At the r²SCAN level, Hf4C3N (R-3m) (biaxial ε∥ = -0.5%, (0001) plane) shows a density of states within about 0.2 eV of the Fermi energy of 0.143 states/eV per atom.
According to PBEsol, LaAs3O8 (Cm) (remark: doubtful) has a reciprocal of the direction-averaged inverse hole effective mass of 3.491 m_0.
At the MACE-MPA-0 (machine-learned potential) level, SrPbTiSnS6 (F-43m) shows a mean atomic volume of 23.3 Å³/atom.
According to SevenNet-l3i5 (machine-learned potential), ScTaO4 (I-4m2) (remark: without LO-TO splitting) has a highest phonon wavenumber at q = 0 (without LO–TO splitting) of 658 cm^-1.
According to PET-OMAD-S+D3(BJ) (machine-learned potential), In3Sc2N5 (R-3m) has a lowest zone-centre optic mode frequency (negative when imaginary) of 83.34 cm^-1.
As measured, unstrained LiNbO3 (R3c) has a volume of 10.62 Å³/atom (300 K, diffraction). According to RPBE, ferroelectric LiNbO3 (R3c) (+0.75% biaxial strain in the (0001) plane) has a mean atomic volume of 11.6 Å³/atom.
At the PET-MAD-S 1.6 (machine-learned potential) level, alpha-LiAlO2 (+2.4% (0001) biaxial strain, out-of-plane dimension fixed) shows a strain energy of 13.79 meV atom⁻¹ and a mean in-plane stress (negative in compression) of 11.00 GPa.
According to RPBE, CdGeNBi (P3m1) has a mean atomic volume of 25.4 Å³/atom.
According to PET-OMAD-S (machine-learned potential), HgZn3Se2Te2 (P3m1) (biaxial ε∥ = -1.5%, (0001) plane) has a strain energy of 3.446 meV atom⁻¹ and a mean in-plane stress (negative in compression) of -1.393 GPa.
According to PBE, Ba3MnSb3 (Cmce) has a net spin moment of 0.57 μ_B/atom.
At the PBE level, MnPdNi2 (P4mm) shows a calculated Eg of 0.00 eV.
At the PBEsol level, ZrHf3O8 (C222) (biaxial ε∥ = +2%, (010) plane) shows a mean in-plane stress (negative in compression) of 5.740 GPa.